Calculated properties

compound	space group	case	experiment	method	remark	result
rhombohedral In2CoNiSb2	R3m, No. 160	+1% equibiaxial strain in (10-10)	-	PET-OMat-S (machine-learned potential)	-	mean atomic volume 20.4 A^3/atom
tetragonal LiSr2AuO4	P4/mmm, No. 123	-	-	HSE03+SOC	-	c13 30.21 GPa; c33 167.1 GPa; c44 36.61 GPa; VRH Poisson's ratio 0.288; speed of sound (longitudinal, polycrystalline) 4.891 km/s; S-wave velocity of the polycrystalline material 2.671 km/s
orthorhombic Ta2NbWRu2	Cmmm, No. 65	under 20 GPa	-	DFT (r2SCAN)	-	lattice parameter a 4.371 Å; b 13.25 Å; lattice parameter c 3.116 Å; volumetric mass density 15.48 g/cc; average nearest-neighbor distance ⟨dNN⟩ 2.682 Å; d_min(Ta–first shell) 2.681 Å
tetragonal IrIn2	P4/mmm, No. 123	-	-	DFT (r2SCAN)	-	ρab (phonon-limited, 300 K) 10.85 μΩ-cm; ρc (phonon-limited, 300 K) 8.388 μΩ-cm; electron-phonon coupling constant λ 0.224; electron mean free path (EMFP) at 300 K 17.40 nm
orthorhombic MgGa2Se4 (magnesium gallium selenide)	Cmcm, No. 63	-	-	DFT-PBEsol	-	E_form -0.60 eV per atom
rhombohedral NaAlSe2	R-3m, No. 166	-	-	PBEsol+D3	-	bulk modulus B0 54 GPa
tetragonal SrIrFeB2	I-4m2, No. 119	-	-	DFT (r2SCAN)	-	lowest ω_opt(Γ) (< 0 if imaginary) 94.83 cm^-1
LuSbO3	R3m	-	-	DFT-PBEsol	-	E_form -2.42 eV per atom
LaMn2Ge2N	Cmmm	-	-	DFT-PBEsol	-	bulk modulus B0 122 GPa
tetragonal ZnVGe	P4/nmm, No. 129	-	-	DFT-PBEsol	-	in-plane ρλ product 11.52 10⁻¹⁶ Ω m²; ρλ along the c-axis 28.93 10⁻¹⁶ Ω m²; VRH Poisson's ratio 0.326
tetragonal BaGa3In	I4mm, No. 107	-	-	DFT-PBEsol	without LO-TO splitting	highest Γ-point phonon frequency 178 cm^-1
orthorhombic Mn5Si	Cmmm, No. 65	under 8 GPa	-	DFT-PBEsol	-	lattice parameter a 3.849 Å; b 8.322 Å; lattice parameter c 3.855 Å; volumetric mass density 8.144 g/cc; average nearest-neighbor distance ⟨dNN⟩ 2.368 Å; d_min(Mn–first shell) 2.362 Å
orthorhombic GaAl2Sb3	Cmc2_1, No. 36	-	-	DFT (r2SCAN)	without LO-TO splitting	highest Γ-point phonon frequency 324 cm^-1
Mg3La	Pm-3m	-	-	DFT (r2SCAN)	-	volumetric mass density 3.114 g/cc; average nearest-neighbor distance ⟨dNN⟩ 3.418 Å; lattice parameter a 4.834 Å; ⟨dNN⟩ (La site, 12-fold coordination) 3.418 Å
HfFe5	F-43m	at 2.5 GPa	-	optPBE-vdW	-	mean atomic volume 12.9 A^3/atom
orthorhombic ZrTi2GeO8	Pmmm, No. 47	-	-	SevenNet-0 (machine-learned potential)	-	mean atomic volume 11.2 A^3/atom
PbFI	P4/nmm	-	volume = 26.33 Å³/atom (293 K, diffraction)	DFT-PBEsol	-	mean atomic volume 26.3 A^3/atom
monoclinic Cu2ZnSiSSe3	Cm, No. 8	+1.6% equibiaxial strain in (001)	-	DFT (LDA)	-	calculated smallest direct gap 0.499 eV
trigonal ordered VS1.5Te0.5	P3m1, No. 156	-	-	rVV10	-	bulk modulus B0 37 GPa
tetragonal SrGa2B2N	I4/mmm, No. 139	under 5 GPa	-	DFT-PBEsol	-	lowest ω_opt(Γ) (< 0 if imaginary) 116.7 cm^-1
rhombohedral AuSiAs	R3m, No. 160	-1.5% uniaxial strain parallel to [11-20]	-	DFT (r2SCAN)	-	mean atomic volume 22.4 A^3/atom
cubic Sc2AuCu	Fm-3m, No. 225	-	-	DFT-PBEsol	-	mean atomic volume 17.8 A^3/atom
ZnPb3Sn2Te6	C2/m	-	-	DFT (r2SCAN)	doubtful	conduction-band effective mass 0.19 m0
rhombohedral LaNiSi2	R3m, No. 160	-	-	hybrid DFT (HSE06)	-	DOS near EF (about ±0.2 eV) 0.411 states/eV per atom; average band velocity magnitude at EF 4.685 10⁵ m/s
rhombohedral ZnSiN2 (zinc silicon nitride)	R3m, No. 160	-1.5% equibiaxial strain in (10-10)	-	ωB97X	-	calculated band gap 7.22 eV
Au2PdSn	I-4m2	-	-	MACE-MPA-0 (machine-learned potential)	-	VRH shear modulus G 14.14 GPa; isotropic Young's modulus in the Voigt–Reuss–Hill (VRH) scheme 40.66 GPa; c11 119.6 GPa; c12 103.3 GPa; c13 102.2 GPa; c33 130.6 GPa
tetragonal HfNbO4	I-4m2, No. 119	under 16 GPa	-	AM05	-	mean atomic volume 11.9 A^3/atom
trigonal PbClI	P3m1, No. 156	-	-	HSE06+BSE	-	n(589 nm) with excitonic effects 2.633
KBrCl2	R-3m	-	-	PBEsol0	-	calculated smallest direct gap 4.846 eV
cubic NaCaBi	F-43m, No. 216	-	-	DFT-PBEsol	-	conduction-band effective mass 0.12 m0
monoclinic Li2Al2Se3Te	C2, No. 5	-	-	DFT-PBEsol	-	S-wave velocity of the polycrystalline material 2.073 km/s; Debye characteristic temperature from elastic data 238.0 K
rhombohedral AuInSe2	R-3m, No. 166	-	-	optB88-vdW	-	DOS near EF (about ±0.2 eV) 0.124 states/eV per atom